With PBE+D3(BJ), we obtain for rhombohedral SrCaF4 in R-3m, #166 a heat of formation of -4.12 eV/atom.

Calculations on rhombohedral Zr3Ti3Hg2 in R32, #155 (under biaxial strain of +2% in the (10-10) plane) with PBEsol yield an average DOS within approximately ±0.2 eV of the Fermi level of 0.751 states/eV per atom.

With PBEsol, we obtain for orthorhombic WMoO6 in Amm2, #38 a heat of formation of -2.09 eV/atom.

Calculations on an isolated sheet of VSn3S8 (biaxial strain ε∥ = +3%) with PBEsol yield a mean NN distance of 2.476 Å, a geometric thickness (center to center of the outermost atoms) of 2.906 Å, a minimum first-shell distance around Sn of 2.581 Å and a d_max from Sn to its first coordination shell of 2.602 Å.

Calculations on ThIr2 in Fd-3m with PBEsol yield an average DOS within approximately ±0.2 eV of the Fermi level of 0.962 states/eV per atom, a polycrystalline shear modulus in the Voigt-Reuss-Hill approximation of 86.37 GPa, an aggregate Young's modulus Y (VRH) of 229.8 GPa, an elastic stiffness coefficient c11 of 308.0 GPa, an elastic stiffness coefficient c12 of 184.0 GPa and an elastic stiffness coefficient c44 of 107.9 GPa.

Calculations on hexagonal MoSeTe in P6_3mc, #186 (under biaxial strain of -1% in the (0001) plane) with PBE+D3(BJ) yield a lowest zone-center optical phonon frequency (negative if imaginary) of 31.97 cm⁻¹, a mean high-frequency relative permittivity of 16.62 and a n∞ (orientational average) of 4.077.

Calculations on orthorhombic In3AlN4 in Cmmm, #65 with PBE (remark: doubtful) yield a lowest zone-center optical phonon frequency (negative if imaginary) of -36.00 cm⁻¹.

In experiments on unstrained BP (zinc blende, F-43m), the highest zone-centre phonon is 794 cm⁻¹ (300 K, Raman scattering). Calculations on wurtzite boron phosphide (under biaxial strain of -1% in the (0001) plane) with PBE (remark: without LO-TO splitting) yield an ω_max(Γ) of 816 cm⁻¹.

Calculations on orthorhombic MoAg in Cmmm, #65 with LDA yield an average DOS within approximately ±0.2 eV of the Fermi level of 0.670 states/eV per atom and an average electron speed at the Fermi level of 5.791 10⁵ m/s.

Calculations on SnWO5 in Pm (-2.4% uniaxial strain along [001]) with SevenNet-l3i5 (machine-learned potential) yield an atomic volume of 14.1 Å³ per atom.

With PW91, we obtain for an isolated sheet of Mo2SeS3 (uniaxial strain εxx = +1.6%, x ∥ shortest lattice vector) an electron band mass of 0.48 m_e.

Experimentally, unstrained Au2Pb (Fd-3m) has a volume of 20.75 Å³/atom (diffraction). Calculations on cubic Au2Pb in Fd-3m, #227 (under biaxial strain of +1% in the (001) plane) with EAM (force field) yield an atomic volume of 21.2 Å³ per atom.